Simulation summary

Ni3Co3W2 (R32), under biaxial strain of +1.5% in the (0001) plane by DFT (PBEsol) -> volume 11.7 Å³ per atom
AlZr3N (Cmcm), uniaxially strained by +3% along [001] by HSE06 hybrid DFT -> volume 17.6 Å³ per atom
NiPt2Ta (I-4m2) by HISS+SOC -> volume 14.3 Å³ per atom
Ag7Cu (Fm-3m) by MACE-MPA-0 (machine-learned potential) -> volume 17.4 Å³ per atom
ZnPb3SSe3 (Cm) by HSE06 hybrid DFT -> volume 28.7 Å³ per atom
ZrPt2TeSe5 (Cm) by DFT (PBEsol) -> volume 23.8 Å³ per atom
H4MnAs3NS6 (R3), under biaxial strain of +0.75% in the (0001) plane by DFT (PBEsol) -> volume 17.0 Å³ per atom [experiment: unstrained H4MnAs3NS6 (R3): volume 17.63 Å³/atom (93 K, diffraction)]
LiBi2NbO6 (R3) by BEEF-vdW -> volume 14.3 Å³ per atom
BiKSSe (P2/m) by PET-OMAD-S+D3(BJ) (machine-learned potential) -> volume 26.9 Å³ per atom
SnZnCu2S4 (Fmm2) by r2SCAN meta-GGA -> volume 19.8 Å³ per atom [experiment: SnZnCu2S4 (I-4): volume 20.02 Å³/atom (293 K, diffraction)]
BaBiO3 (Pm-3m) by OFR2 -> volume 16.6 Å³ per atom [experiment: BaBiO3 (C2/m): volume 16.51 Å³/atom (diffraction)]
δ′-Ti2N (I41/amd) by DFT (PBEsol) -> volume 12.3 Å³ per atom [experiment: volume 12.58 Å³/atom (diffraction)]
C6H10Cl4N4Pt (P-1) by rVV10 -> volume 12.4 Å³ per atom [experiment: volume 12.15 Å³/atom (293 K, diffraction)]
TiPtMo (Cmmm) by HISS+SOC -> volume 15.2 Å³ per atom
CdAuKS2 (P2/c), uniaxially strained by +1% along [100] by PET-OMat-S+D3(BJ) (machine-learned potential) -> volume 25.4 Å³ per atom
Hf3Nb2C4 (C2/m) by PET-MAD-S 1.6 (machine-learned potential) -> volume 13.2 Å³ per atom